DFT results

SnZn2GeN4 (I-4), temperature: 300 | Boltzmann equation in PET-MAD, on a structure that the potential relaxed and DFT didn't | relative coherence contribution to the lattice thermal conductivity at 300 K (BTE, machine-learned potential) 0.0 % | MLIP-BTE ratio of four-phonon to total scattering for heat-conducting modes at T = 300 K 3 % | phonon mean free path at 50% cumulative lattice thermal conductivity at 300 K (BTE, machine-learning potential) 242.9 nm
yttrium iridium telluride (YIrTe) (F-43m) | r²SCAN with spin-orbit coupling | signed inversion gap at the r2SCAN level (positive if normal, negative if inverted) -0.62 eV
rubidium copper sulfide (RbCuS) (P63/mmc) | PET-OMAD, Reuss's bound at 300 K (on a structure that the potential relaxed and DFT didn't) | bulk modulus in the Reuss approximation at 300 K computed with a machine-learned force field 38 GPa
HgOHF (Pmn21) | optB86b-vdW | volume 13 Å³/atom [experiment: HgOHF (P212121): volume = 12.59 Å³/atom (diffraction)]
NH4NaI2 (P-42m) | r²SCAN+rVV10 | E_f -0.7 eV/atom
GaO (Imm2) | r²SCAN+rVV10 with independent particles and HSE06's gap, at 589 nm | birefringence Δn at 589 nm for a photon energy below the direct gap 0.236 | refractive index at 589 nm (for photon energies below the direct gap) 2.05
SrB2O4 (Pbcn) | r²SCAN+rVV10 | volumetric mass density 3.41 g cm⁻³ | E_compound − E_competing phases 26 meV/atom | atomisation energy per atom 6.66 eV/atom
SnTh2N2S2 (R-3m) | r²SCAN | volumetric mass density 7.63 g cm⁻³ | E_compound − E_competing phases 47 meV/atom | atomisation energy per atom 6.09 eV/atom
Lu-Ru-In compound Lu2RuIn (P4/mmm) | isotropic Eliashberg theory in PBEsol | isotropic Migdal–Eliashberg critical temperature 0.0 K
zirconium niobium silicide (Zr2NbSi) (I-4) | r²SCAN | volumetric mass density 6.53 g cm⁻³ | atomisation energy per atom 6.13 eV/atom | density of states at the Fermi energy 0.604 per eV per atom
lithium iridium nitride (Li2IrN) (Immm) | isotropic Eliashberg theory in PBEsol | isotropic Migdal–Eliashberg critical temperature 0.0 K
radium vanadium sulfide (RaVS3) (P63/mmc) | r²SCAN | total magnetic moment per atom 0.2 μB per atom
W2RbSbO8 (P2/c) | r²SCAN+rVV10 | computed E_g 3.7 eV
chromium iridium selenide (CrIrSe4) (P2/m) | r²SCAN | volumetric mass density 7.97 g cm⁻³ | E_compound − E_competing phases 87 meV/atom | atomisation energy per atom 3.93 eV/atom | density of states at the Fermi energy 0.53 per eV per atom
Rh2Ge3Te3 (R-3) | r²SCAN+rVV10 | volume 23 Å³/atom
barium magnesium molybdenum oxide (Ba2MgMoO6) (Fm-3m) | r²SCAN+rVV10 with independent particles and HSE06's gap, at 589 nm | birefringence Δn at 589 nm for a photon energy below the direct gap 0.000 | refractive index at 589 nm (for photon energies below the direct gap) 2.29
LiBH4 (P42/mnm) | rev-vdW-DF2 | volume 8 Å³/atom
CaSrNF (R3m) | HSE | computed direct band gap 2.88 eV
Ac-Rh-In compound AcRhIn5 (P4/mmm) | phonons alone in PBEsol, at 300 K | 300 K mean free path of conduction electrons 11.9 nm
sodium gallium oxide (NaGaO2) (R-3m) | r²SCAN | total magnetic moment per atom 0.0 μB per atom
InAsO4 (Cmcm), spin-paired calculation | r²SCAN | E_f -1.6 eV/atom [experiment: InAsO4 (phase not stated): formation enthalpy = -233.8 kcal/mol (298 K)]
CaB2N2H10 (C2) | r²SCAN+rVV10 | volume 8 Å³/atom
Na2B3C3 (P-62m) | linear response in PBEsol | electron-phonon coupling parameter λ_el-ph 1.00
BiSeCl (C2/m) | r²SCAN+D4 | E_f -0.8 eV/atom